First-principles data

formula; symmetry; system; method; remark; result; experiment
Zr3SSeTe4; P3m1, #156; -; r2SCAN+rVV10; -; "length of lattice vector a 3.898 Å; c-axis lattice parameter 19.66 Å; ρ 5.746 g/cm^3; average nearest-neighbor distance 2.782 Å; minimum first-shell coordination distance d_min of S 2.576 Å; largest S–ligand distance in the first coordination shell 2.576 Å"; -
InLa7; Fm-3m, #225; +4.5% axial strain along [110] at fixed cross-section; HSE06; -; lowest optical phonon frequency at Γ (imaginary shown as negative) -38.74 1/cm; -
VGeSb; I4mm, #107; -; PBEsol+DMFT; -; "largest persistent d-electron local moment in the paramagnet 0.339 μ_B; largest unscreened (instantaneous) d-shell local moment 1.955 μ_B; mass enhancement m*/m 1.337"; -
Ni4W; I4/mmm, #139; -; MACE-MPA-0 (machine-learned potential); -; "arithmetic mean of the Voigt and Reuss shear moduli 67.41 GPa; Hill-averaged Young's modulus 182.7 GPa; elastic stiffness constant C11 330.7 GPa; elastic stiffness constant C12 161.7 GPa; elastic stiffness constant C13 198.3 GPa; elastic stiffness constant C33 200.6 GPa"; Ni4W (alloy, Fm-3m): Young's modulus 253 GPa (film, nanoindentation)
TiAg3LiSe4; P-43m, #215; -; DD-r2SCANH; -; calculated band gap 2.47 eV; -
ZnMg3Se2Te2; R3m, #160; -; PBEsol; -; B_0 44 GPa; -
In2Ga2Te5Se; Cm, #8; -; r2SCAN+D3(BJ); -; mean bond length between the In site and its 6 nearest neighbours 2.941 Å; -
AlGaInN3; P3m1, #156; under biaxial strain of -2% in the (11-20) plane; r2SCAN; -; "length of lattice vector a 3.226 Å; c-axis lattice parameter 7.920 Å; ρ 5.801 g/cm^3; average nearest-neighbor distance 1.918 Å; minimum first-shell coordination distance d_min of In 2.069 Å; largest In–ligand distance in the first coordination shell 2.155 Å"; -
HgCu2SiSSe3; Cm, #8; -; WC; -; V/N 21.3 Å^3/atom; -
BaScSiF; P4/nmm; -0.75% biaxial strain in the (100) plane; HISS; -; "energy relative to the unstrained structure 0.836 meV per atom; mean in-plane stress σ_∥ (positive = tensile) -0.718 GPa"; -
TiSi3O8; Pmmm, #47; -; HSE06; -; calculated direct gap E_g,dir 2.730 eV; -
TiCo2In; Fm-3m; -; PBEsol; -; "density of electronic states g(E) within roughly 0.2 eV on either side of the Fermi level 0.462 states/eV per atom; ⟨v_F⟩ 3.111 10⁵ m/s; electron spin polarization in an energy window around E_F 69.07 %; maximum local spin moment 0.638 μ_B"; -
AlBaSr2; P4mm, #99; -; HISS; -; calculated band gap 0.00 eV; -
delafossite CuInO2; R-3m; +2.4% shear strain between [0001] and [1-100]; PBEsol; without LO-TO splitting; highest optical phonon frequency at Γ 655 1/cm; unstrained CuInO2 (3-layer polytype, R-3m): highest zone-centre phonon 678 cm⁻¹ (powder, Raman)
AlZnIrTi; F-43m, #216; -; PBEsol; -; V/N 14.1 Å^3/atom; -
Pd2ScSi2; I4/mmm, #139; -; vdW-DF-C09; -; density of electronic states g(E) within roughly 0.2 eV on either side of the Fermi level 0.555 states/eV per atom; -
AlInHf2; I-4m2, #119; -; WC; -; "density of electronic states g(E) within roughly 0.2 eV on either side of the Fermi level 0.428 states/eV per atom; ⟨v_F⟩ 3.565 10⁵ m/s"; -
LuRhF6; R-3; -; PBEsol; -; lowest optical phonon frequency at Γ (imaginary shown as negative) 98.26 1/cm; -
Cd3Mg3Se2Te4; P3m1, #156; under biaxial strain of -1% in the (0001) plane; MACE-MPA-0 (machine-learned potential); -; "energy relative to the unstrained structure 1.347 meV per atom; mean in-plane stress σ_∥ (positive = tensile) -0.659 GPa"; -
Al6Ru3Ti2Hf; Imm2, #44; -; r2SCAN; without LO-TO splitting; highest optical phonon frequency at Γ 400 1/cm; -
BeCdSe2; I-42d, #122; -; r2SCAN; -; θ_D^el 281.9 K; -
Ti5S2Se6Te2; P3m1, #156; under biaxial strain of +2% in the (0001) plane; rVV10; -; "density of electronic states g(E) within roughly 0.4 eV on either side of the Fermi level 0.520 states/eV per atom; energy relative to the unstrained structure 6.728 meV per atom; mean in-plane stress σ_∥ (positive = tensile) 2.175 GPa"; -
BaBePH; P3m1; -; PBEsol on HSE06 bands+SOC; -; "electron mobility averaged over all directions at 300 K 38.57 cm²/Vs; electron mobility (⊥ c, 300 K) 41.85 cm²/Vs; electron mobility (∥ c, 300 K) 32.03 cm²/Vs; hole mobility μ_h at 300 K (averaged over directions) 39.34 cm²/Vs; basal-plane μ_p at 300 K 47.14 cm²/Vs; mobility of holes in the c direction at 300 K 23.73 cm²/Vs"; -
PdCa2H4; I4/mmm, #139; -; r2SCAN; -; formation energy -0.64 eV/atom; -